* 4H-zinc sulfide: PET-OMAD-S (machine-learned potential) V/N 19.2 Å³/atom; vs expt.: volume 19.81 Å³/atom (4-layer polytype, diffraction)
* FeNiSeTe (P3m1, #156), 1 + 1 superlattice: PBE N(E) within ~0.4 eV of EF 1.113 states/eV per atom, spin polarisation near the Fermi level -42.29 %, maximum spin magnetic moment on a single atom 2.358 μB
* Pb2Sn2S2TeSe (Pm, #6), 1 + 1 superlattice: optB88-vdW formation energy -0.54 eV per atom
* HZO (P-4m2, #115): PBEsol a-axis length 3.569 Å, unit cell dimension c 5.154 Å, density ρ 8.440 g cm⁻³, avg. NN distance rNN 2.067 Å, mean nearest-neighbour (NN) distance of zirconium for a coordination number of 4 2.073 Å
* ZrTi (P-3m1), 2 + 2 superlattice: revPBE calculated Eg 0.00 eV
* AlInPAs (R3m, #160): PBE density ρ 4.127 g cm⁻³, avg. NN distance rNN 2.453 Å, a-axis length 4.134 Å, unit cell dimension c 20.20 Å, mean nearest-neighbour (NN) distance of indium for a coordination number of 4 2.583 Å
* Fe4PdPtNi2 (P4/mmm, #123), 1 + 1 superlattice: PBEsol net spin moment 1.64 μB per atom
* Ag2GaAlS4 (I-4): PET-OMAD-S (machine-learned potential) C44 22.13 GPa, maximum zone-centre phonon frequency ω_max of the modelled cell 420.5 cm-1
* Co2NiPdSi3Ge (Pm, #6), 2 + 2 superlattice: PBEsol N(E) within ~0.4 eV of EF 0.384 states/eV per atom
* Hg2Zn2TeSSe2 (R3m, #160), 1 + 1 superlattice: HSE06 calculated Eg 0.00 eV
* PtS2, sheet, two layers, parallel, S over S: r2SCAN calculated minimum vertical band gap 1.669 eV
* Ni7Sn2Si2 (P3m1, #156), 4 + 4 superlattice: PBE N(E) within ~0.4 eV of EF 0.575 states/eV per atom
* GaInO3 (Cm, #8): PBEsol mean nearest-neighbour (NN) distance of indium for a coordination number of 4 2.090 Å
* CoNiSi4 (P4/nmm, #129), 2 + 2 superlattice: LDA calculated Eg 0.00 eV
* manganese arsenide (P63/mmc, #194): PBEsol net spin moment 1.23 μB per atom; vs expt.: saturation moment per atom 1.7 μB (NiAs type, 0 K)
* Bi3N4, two-dimensional crystal: PET-OMAD-S (machine-learned potential) (remark: doubtful: it includes the strain energy of another functional's geometry) formation energy 1.01 eV per atom
* Co3Ni3N2 (P321, #150), 1 + 1 superlattice: PBE (remark: doubtful: it includes the strain energy of another functional's geometry) formation energy 0.09 eV per atom
* Al2AsP (P3m1, #156), 1 + 1 superlattice: GW (G0W0@PBE) calculated Eg 2.42 eV
* SrCaScReO6 (F-43m, #216), 1 + 1 superlattice: WC N(E) within ~0.4 eV of EF 0.385 states/eV per atom
* MgCdSi2As2P2 (C2), 1 + 1 superlattice: MACE-MPA-0 (machine-learned potential) isotropic shear modulus μ (Hill approximation) 26.63 GPa, polycrystalline Young's modulus (Hill) 71.36 GPa, maximum zone-centre phonon frequency ω_max of the modelled cell 422.8 cm-1, Voigt-Reuss-Hill Poisson ratio ν_VRH 0.340, longitudinal sound speed in the polycrystalline material 5.461 km/s, transverse sound velocity vt of the polycrystalline aggregate 2.691 km/s
* Pt2SeTe, two-dimensional crystal, two layers, turned 180°, Se over Te: LDA (remark: doubtful) vacuum work function 4.81 eV
* In2SeS, two-dimensional crystal: PBE+D3(BJ) a-axis length 3.949 Å, avg. NN distance rNN 2.599 Å, geometric thickness (center to center of the outermost atoms) 5.288 Å
* InGaSSe, two-dimensional crystal, two layers, parallel, Se over a hollow: r2SCAN+D3(BJ) (remark: doubtful) electron affinity (EA) 4.76 eV
* HfZrCr2C2N2 (P3m1, #156), 1 + 1 superlattice: MACE-MPA-0 (machine-learned potential) (remark: not the ground state) V/N 10.5 Å³/atom